Calculations on B3 aluminium antimonide (+2.25% uniaxial strain along [111], other dimensions held) with PBE+D3(BJ) yield a theoretical E$_{g}$^dir of 1.349 eV. Measurements on AlSb (F-43m) find a smallest direct gap of 2.22 eV (single crystal, 300 K, p-type, electroreflectance). Calculations on wurtzite ZnO (P63mc) (-1.5% biaxial strain in the (0001) plane) with PW91 yield a theoretical E$_{g}$^dir of 0.729 eV. In experiments on unstrained ZnO (P63mc), the band gap is 3.2 eV (bulk). With GFN1-xTB (tight binding), we obtain for carbon (C) (Fd$\bar{3}$m) (-0.8% uniaxial strain along [001]) a theoretical E$_{g}$^dir of 5.842 eV. In experiments on unstrained C (diamond, Fd-3m), the smallest direct gap is 7.3 eV (298 K). With WC, we obtain for antifluorite dilithium telluride (at 3 GPa) a theoretical E$_{g}$^dir of 3.463 eV. Calculations on rock-salt PbSe (Fm-3m) with GW (G₀W₀@LDA) yield a theoretical E$_{g}$^dir of 0.311 eV. As measured, it has a smallest direct gap of 0.29 eV (rocksalt, 300 K). With DFT (LDA), we obtain for matlockite (PbFCl) a theoretical E$_{g}$^dir of 3.196 eV. In the lab, it shows a band gap of 5.2 eV (single crystal, reflection spectroscopy). Calculations on hexagonal lanthanum sesquioxide (P$\bar{3}$m1) (at 10 GPa) with PBE0@PBE yield a theoretical E$_{g}$^dir of 6.466 eV. Measurements on La2O3 (C-form, Ia-3) find an optical gap of 5.6 eV (film, onset of strong absorption, UV absorption edge). Calculations on orthorhombic thallium monoiodide with DFT-r2SCAN yield a theoretical E$_{g}$^dir of 2.526 eV. As measured, it has a band gap of 2.8 eV. With r²SCANh, we obtain for Ga$_{3}$AlN$_{4}$ (P3m1) a theoretical E$_{g}$^dir of 3.545 eV. Experiment gives Ga3AlN4 (alloy, P63mc) a band gap of 3.95 eV (film, 106 nm, 300 K, spectroscopic ellipsometry). With rVV10, we obtain for antifluorite Na2S (Fm-3m) (+2% biaxial strain in the (001) plane) a theoretical E$_{g}$^dir of 2.175 eV. Calculations on InAl2N3 (I-4m2) with PBE0@PBE yield a theoretical E$_{g}$^dir of 3.576 eV. Calculations on vacancy-ordered double perovskite cesium hexaiodohafnate with optB88-vdW yield a theoretical E$_{g}$^dir of 2.113 eV. Calculations on half-Heusler YNiBi with WC yield a theoretical E$_{g}$^dir of 0.807 eV. With PBE0, we obtain for CsCl-type caesium bromide (at 2 GPa) a theoretical E$_{g}$^dir of 6.505 eV. Experimentally, CsBr (Pm-3m) at ambient pressure has a band gap of 7.3 eV. Calculations on AlTiCN (P3m1) with DFT-HSE06 yield a theoretical E$_{g}$^dir of 1.632 eV. With DFT (LDA), we obtain for β-strontium carbodiimide (R$\bar{3}$m) a theoretical E$_{g}$^dir of 4.065 eV. With DFT (LDA), we obtain for ScY2GaN4 (R-3m) a theoretical E$_{g}$^dir of 1.276 eV. With GW (G₀W₀@PBEsol), we obtain for potassium metatantalate (KTaO$_{3}$) (Pm$\bar{3}$m) a theoretical E$_{g}$^dir of 4.063 eV. In the lab, it shows a smallest direct gap of 4.15 eV (295 K, spectroscopic ellipsometry). With DFT-PBE, we obtain for zinc-blende CdTe (F-43m) (+1% biaxial strain in the (001) plane) a theoretical E$_{g}$^dir of 0.547 eV. When unstrained CdTe (zincblende, F-43m) is measured, the band gap is 1.43 eV (298 K). With DFT-PBEsol, we obtain for InAlP2 (P3m1) a theoretical E$_{g}$^dir of 1.554 eV. As measured, In0.5Al0.5P (zincblende random alloy, F-43m) has a smallest direct gap of 2.6 eV (film, low-temperature optical absorption). With HSE06@PBE, we obtain for MgCaO2 (R-3m) a theoretical E$_{g}$^dir of 6.197 eV. Calculations on MgGeO$_{2}$ (R$\bar{3}$m) with DFT-PBEsol yield a theoretical E$_{g}$^dir of 1.397 eV. Calculations on half-Heusler TiNiSi (at 10 GPa) with DFT-HSE06 yield a theoretical E$_{g}$^dir of 1.800 eV. Calculations on rock-salt CsCl (Fm-3m) with GW (G₀W₀@PBE) yield a theoretical E$_{g}$^dir of 7.652 eV. In the lab, CsCl (CsCl type, Pm-3m) shows a band gap of 8.3 eV (mostly low-temperature values). With PBE0@PBE, we obtain for zinc-blende indium monophosphide (F$\bar{4}$3m) (-0.5% biaxial strain in the (001) plane) a theoretical E$_{g}$^dir of 1.988 eV. When unstrained InP (zincblende, F-43m) is measured, the band gap is 1.34 eV (300 K). With HSE06@PBE, we obtain for SrAlGeH (P3m1) (+2% biaxial strain in the (0001) plane, other dimensions held) a theoretical E$_{g}$^dir of 1.800 eV. Calculations on rorisite (CaFCl) (P4/nmm) (at 4 GPa) with DFT (LDA) yield a theoretical E$_{g}$^dir of 5.592 eV. Calculations on wurtzite zinc telluride (P6$_{3}$mc) (-3.6% biaxial strain in the (0001) plane, other dimensions held) with DFT-PBEsol yield a theoretical E$_{g}$^dir of 1.437 eV. In experiments on ZnTe (P63mc), the band gap is 2.3 eV (nanostructure, micro-photoluminescence of single nanowires at room temperature). Calculations on HfSiC$_{2}$ (P$\bar{4}$m2) (+2% biaxial strain in the (001) plane, other dimensions held) with DFT-HSE06 yield a theoretical E$_{g}$^dir of 0.712 eV. Calculations on BGaP$_{2}$ (P$\bar{4}$m2) with HSE06@PBE yield a theoretical E$_{g}$^dir of 1.450 eV. With TPSS, we obtain for GaAl3As4 (R3m) a theoretical E$_{g}$^dir of 1.381 eV. In the lab, Ga0.25Al0.75As (alloy, F-43m) shows a smallest direct gap of 2.42 eV (300 K, Schottky barrier photoresponse). Calculations on dilithium oxide (Li$_{2}$O) (Fm$\bar{3}$m) (at 4 GPa) with WC yield a theoretical E$_{g}$^dir of 5.649 eV.